Calculated properties

| Crystal | Symmetry | Method | V/N [Å3/atom] | experimental value |
|---|---|---|---|---|
| Cs2TiF6 | Fm-3m | r²SCAN+U | 20.5 | Cs2TiF6 (P-3m1): volume = 18.59 Å³/atom (295 K, diffraction) |